* SrRhGa (P4/nmm), -0.75% biaxial strain in the (001) plane: HSE06 lowest optical phonon at the zone centre (negative if imaginary) 91.92 cm⁻¹
* Cs₂ZrBr₅I (I4mm), (100) plane strained biaxially by -0.8%: HSE06 calculated band gap 3.33 eV
* ZrTiNiSi₃ (Amm2): r²SCAN lattice constant a 3.612 Å, lattice constant b 3.725 Å, lattice constant c 13.46 Å, density 5.174 g/cm³, mean distance to the nearest neighbour 2.531 Å
* Mg₄GeSiO₈ (P3m1): rigid-ion Morse (force field) volume 11.1 Å³/atom
* TiWSSe3 (P3m1): r²SCAN density of states within about 0.2 eV of the Fermi level 0.313 states/eV per atom
* Sc₄SnC₂Sb (P6̄m2): GGA-PBEsol lowest optical phonon at the zone centre (negative if imaginary) 60.67 cm⁻¹
* B1 ZnO, [001] axis strained uniaxially by +0.75%: GGA-PBEsol (remark: without LO-TO splitting) highest zone-center phonon 246 cm-1 [lab value: ZnO (P63mc): highest zone-centre phonon = 552 cm⁻¹ (the silent B1 mode, at 10 K, by inelastic neutron scattering, on a single crystal)]
* Ti₆Nb₂VZn₃ (Cmmm), (001) plane strained biaxially by -2.4%: HSE06 calculated band gap 0.00 eV
* MgSnN₂ (I4₁/amd): GGA-PBEsol (remark: without LO-TO splitting) highest zone-center phonon 580 cm-1
* Sc₂SnSiO₇ (Cm): HSE06+BSE binding energy of the lowest direct exciton 0.794 eV, energy of the lowest bright exciton 5.182 eV, refractive index at 589 nm with excitons 1.987
* anatase TiO2 (I41/amd), +1.5% shear strain between [100] and [001]: r²SCAN energy relative to the unstrained cell 0.405 meV/atom, shear stress 0.759 GPa
* Cu3AuIn8 (Pm-3m): GGA-PBEsol formation energy -0.08 eV/atom
* Ca₂HgF₆ (Immm), (001) plane strained biaxially by -1.2%: HSE06 calculated band gap 5.03 eV
* D022 VAl₃: LDA (remark: without LO-TO splitting) highest zone-center phonon 396 cm-1
* KNaTl₂I₄ (P2/m), +3% strain along [100], no Poisson relaxation: revM11 calculated band gap 7.69 eV
* Ag2ZnSnTe4 (I-4), +2.25% biaxial strain in the (001) plane: SOGGA (remark: without LO-TO splitting) highest zone-center phonon 179 cm-1
* La₃CuSnSe₇ (P6₃), (0001) plane strained biaxially by +1.2%: MACE-MPA-0 (machine-learned potential) energy relative to the unstrained cell 1.421 meV/atom, mean in-plane stress, positive in tension 0.749 GPa
* AlSiS (R3̄m), (0001) plane strained biaxially by +0.75%: PBEsol on HSE06 bands with spin–orbit coupling electron mobility at 300 K (in the strained plane, on average) 64.31 cm²/(V s), hole mobility at 300 K (mean over directions) 88.95 cm²/(V s), hole mobility at 300 K (in the strained plane, on average) 133.4 cm²/(V s)
* InGa₂B₂Sb₅ (R3m): PET-MAD-S 1.6 (machine-learned potential) lowest optical phonon at the zone centre (negative if imaginary) 34.26 cm⁻¹
* Nb₁₁Cu (Immm): WC density of states within about 0.4 eV of the Fermi level 1.140 states/eV per atom
* AuRhS₂ (R3̄m): CAM-B3LYP volume 19.2 Å³/atom
* V₂In₂N (R3̄m): r²SCAN+D3(BJ)-ATM volume 15.5 Å³/atom
* SrGeF6 (Fm-3m): r²SCAN lowest optical phonon at the zone centre (negative if imaginary) -29.28 cm⁻¹, mean electronic relative permittivity 1.792, long-wavelength refractive index (mean over directions) 1.339, birefringence (extraordinary less ordinary index) 0.000
* Cr4Ru (I4/m), +2% biaxial strain in the (001) plane: WC density of states within about 0.2 eV of the Fermi level 1.195 states/eV per atom